Calculated properties

Formula	Symmetry	Case	Theory	Remark	Result	experiment
Mn3FeCr2O8	R-3m	-	PBE+U	-	net spin moment 1.6 μ_B/atom	-
WHfO4	#65	-	PET-OMat-S (machine-learned potential)	doubtful: it relaxed to a cell whose proportions differ from the given one's by over 8%; without LO-TO splitting	ω_max(Γ) 737 1/cm	-
2H-ZnS	-	(10-10) biaxial strain, ε∥ = +1.5%, ε⊥ = 0	DFT (PBEsol)	-	effective mass of electrons 0.17 mₑ	unstrained ZnS (P63mc): electron mass = 0.28 m_e (experimental value quoted from Madelung's 1992 compilation)
In2AlAs3	#119	cell parameters taken from In2AlP3	hybrid DFT (HSE06)	-	calculated min. direct gap 1.651 eV	-
zinc-blende NiO	-	-	MACE-MPA-0 (machine-learned potential)	-	GH 38.33 GPa; Hill-averaged Young's modulus 105.9 GPa; elastic stiffness c11 184.9 GPa; elastic stiffness c12 132.1 GPa; elastic stiffness c44 49.21 GPa	NiO (Fm-3m): shear modulus = 90.77 GPa (single crystal, 298 K), Young's modulus = 231.9 GPa (single crystal, 298 K)
KEuPd5Zn5	#35	-	DFT (PBEsol)	-	mass per unit volume 8.235 g cm⁻³; ⟨dNN⟩ 2.648 Å; length of lattice vector a 5.571 Å; b-axis length 9.460 Å; cell parameter along the c axis 8.034 Å; avg. 1NN shell distance (Zn site) 2.587 Å	-
ordered Sn0.5Ge0.5S	#31	-	PET-MAD-S 1.6 (machine-learned potential)	doubtful: it includes the strain energy of another functional's geometry	formation energy from the elements -0.4 eV atom⁻¹	-
Zr3Cl4F2	-	2D slab, uniaxially strained in-plane by +1.5%, normal to a shortest lattice vector	DFT (r2SCAN)	-	ionization potential 4.2 eV	-
PtS2	-	2D slab, biaxially strained in plane by +1%	DFT (r2SCAN)	-	conduction band minimum below the vacuum level 4.6 eV	-
orthorhombic GdScO3	-	(001) biaxial strain, ε∥ = +3%, ε⊥ = 0	DFT (PBE)	-	max. atomic spin moment ms 6.779 μB; strain energy 23.82 meV/atom; mean in-plane stress (negative in compression) 9.685 GPa	-
Mo2CoS4	C2/m	-1.5% biaxial strain in the (010) plane	GFN1-xTB (tight binding)	-	density of electronic states g(E) within roughly 0.2 eV on either side of the Fermi level 0.750 states/eV per atom; strain energy 4.921 meV/atom; mean in-plane stress (negative in compression) -3.297 GPa	-
ordered SnS0.25Se0.75	#123	-	DFT-LDA	-	volume 25 Å³ per atom	-